{"compound": "Cs3P", "space_group": "Fm-3m", "system": "under 2 GPa pressure", "method": "HSE06", "calculated band gap [eV]": 1.09}
{"compound": "strontium zirconium trioxide", "space_group": "Pnma", "method": "HSE06@PBE", "calculated band gap [eV]": 5.71}
{"compound": "strontium hafnium oxide", "space_group": "Imma", "system": "+1% uniaxial deformation along [100], cell otherwise fixed", "method": "PBEsol", "calculated band gap [eV]": 3.95, "measured": "unstrained SrHfO3 (cubic perovskite, Pm-3m): band gap = 6.1 eV"}
{"compound": "Pb2SnTiO6", "space_group": "Fm-3m", "system": "under 6 GPa pressure", "method": "HSE06", "calculated band gap [eV]": 4.30}
{"compound": "BiSb3Se6", "system": "sheet", "method": "HSE06@PBE", "calculated band gap [eV]": 1.00}
{"compound": "Ga2AlN3", "space_group": "P3m1", "method": "HSE06@PBE", "calculated band gap [eV]": 3.84, "measured": "Ga2AlN3 (alloy, P63mc): band gap = 4.09 eV (film, photoluminescence peak)"}
{"compound": "lutetium orthotantalate", "space_group": "P-4m2", "method": "PBE", "remark": "doubtful", "calculated band gap [eV]": 2.22}
{"compound": "ordered PbZr0.5Ti0.5O3", "space_group": "P4/mmm", "system": "under 5 GPa pressure", "method": "LAK", "calculated band gap [eV]": 2.23}